PET-OMAD-S (machine-learned potential) run on Hf2VC3 (#12), +1% axial strain in the [010] direction finished: E(ε) − E(0) = 1.359 meV per atom, axial stress under uniaxial loading (tensile positive) = 3.993 GPa
PBE run on Ni3Au (Fm-3m) finished: crystallographic density D_x = 12.13 g/cc, mean nearest-neighbour (NN) spacing = 2.550 angstrom, a-axis length = 5.889 angstrom, mean distance d_avg of the 8 nearest atoms from the Au site = 2.550 angstrom
PBEsol run on Ti3N2O3 (#36) finished: E_f = -2.42 eV/atom
PET-OMat-S (machine-learned potential) run on rock-salt NbC finished: bulk elastic modulus = 284 GPa; vs measured: bulk modulus = 311 GPa (NaCl type)
LDA run on LiBiO3 (C2/c) (remark: doubtful) finished: hole effective mass (harmonic mean over directions) = 2.888 m_e
PBE run on LaAgPbSb (#129), under biaxial strain of +1.5% in the (110) plane finished: strain perpendicular to the (110) plane = -1.150 %
MACE-MPA-0 (machine-learned potential) run on ordered Hf0.25Zr0.25Ti0.5S2 (#38) finished: V/N = 19.2 Å3/atom
PBE run on YCu4Al8 (#139) finished: N(E) within ~0.4 eV of E_F = 0.274 states/eV per atom
HSEsol run on BaMg2P2 (#164) finished: computed lowest direct bandgap = 2.460 eV
r²SCAN run on ordered TlGaSe1.5Te0.25S0.25 (#38) (remark: doubtful: it includes the strain energy of another functional's geometry) finished: E_f = -0.65 eV/atom
PBE run on La2SSe2 (#187) finished: lowest ω_opt(Γ) (< 0 if imaginary) = -54.70 cm^-1
HSEsol run on CuGaI4 (#82), +2.25% (001) biaxial strain, out-of-plane dimension fixed finished: computed band-gap energy = 2.89 eV
PBEsol run on hexagonal Na3Sb (#194), under biaxial strain of +1.6% in the (0001) plane finished: V/N = 29.8 Å3/atom; vs measured: unstrained Na3Sb (P63/mmc): volume = 29.48 Å³/atom (diffraction)
EAM (force field) run on TaW4 (#69) (remark: without LO-TO splitting) finished: ω_max(Γ) = 225 cm^-1
PBE run on OsFe3B4 (#6) finished: magnetic moment = 0.55 μB/atom
PBE+SOC run on delta-NbN finished: VRH Poisson's ratio = 0.328, polycrystalline longitudinal sound velocity = 7.549 km s⁻¹, speed of sound (shear waves, polycrystal) = 3.820 km s⁻¹, Debye characteristic temperature from elastic data = 576.7 K; vs measured: Poisson's ratio = 0.26 (sound velocity), Debye temperature = 363 K (calorimetric, heat capacity); NbN (hexagonal epsilon-NbN, P63/mmc): longitudinal speed of sound = 8.77 km/s (ceramic, 300 K, ultrasonic interferometry), transverse speed of sound = 4.91 km/s (ceramic, 300 K, ultrasonic interferometry)
PBEsol run on Ni3Sb2PCl (#5), -3% strain along [001], no Poisson relaxation finished: mean nearest-neighbour (NN) spacing = 2.292 angstrom, minimum first-shell coordination distance d_min of Ni = 2.136 angstrom, distance from Ni to its farthest first-shell neighbor = 2.302 angstrom
r²SCAN run on AlN (#216) finished: V/N = 10.4 Å3/atom; vs measured: AlN (P63mc): volume = 10.43 Å³/atom (diffraction)
PBE run on ordered ZnS0.5Te0.5 (#160) finished: polycrystalline shear modulus in the Voigt-Reuss-Hill approximation = 25.51 GPa, aggregate Young's modulus Y (VRH) = 65.87 GPa, C11 = 90.34 GPa, C12 = 33.91 GPa, C13 = 30.41 GPa
PBEsol run on HfSnO4 (Cmmm), +1% biaxial strain in the (001) plane finished: V/N = 12.5 Å3/atom
r²SCAN run on ordered Ta0.25Nb0.75As0.5P0.5 (#8), under biaxial strain of -2% in the (001) plane finished: computed band-gap energy = 0.00 eV
PBEsol run on Chevrel phase Mo6CaS8, -1.6% axial strain in the [0001] direction finished: average Poisson strain = 0.623 %
PBE+U run on NaV2O5 (Cmcm) finished: magnetic moment = 0.12 μB/atom
PBE run on Sb3InSe2Te4, atomically thin sheet (remark: doubtful) finished: CBM effective mass = 0.13 m_e